HSE06@PBE gives high-temperature clinoenstatite (MgSiO3) in C2/c (+1% biaxial strain in the (010) plane, other dimensions held) a computed smallest direct gap of 6.453 eV. As measured, unstrained MgSiO3 (enstatite, Pbca) has a band gap of 8.8 eV (300 K, normal-incidence specular reflectance).

TPSS predicts that In3Al2As2Sb3 in Imm2 (remark: doubtful: the gap is so narrow that the bands may be crossed or inverted) has a computed smallest direct gap of 0.107 eV.

r2SCANh predicts that ScGe2SbTe5 in P3m1 has a computed smallest direct gap of 0.740 eV.

r2SCAN predicts that α-Cd3TeO6 has a computed smallest direct gap of 1.255 eV.

HSE06@PBE gives InLu3O6 in Pm a computed smallest direct gap of 3.993 eV.

vdW-DF-cx gives monoclinic ZrO2 a computed smallest direct gap of 3.584 eV. When ZrO2 (P21/c) is measured, the smallest direct gap is 5.3 eV (monoclinic, electron energy loss spectroscopy).

HSE06 predicts that Cs2HfCl6 in Fm-3m has a computed smallest direct gap of 5.224 eV. Experimentally, it has an optical gap of 5.6 eV (powder, photoluminescence excitation maximum of the intrinsic 375 nm emission).

PBEsol predicts that ZrSiO4 in Cmmm (at 5 gigapascals) has a computed smallest direct gap of 1.386 eV.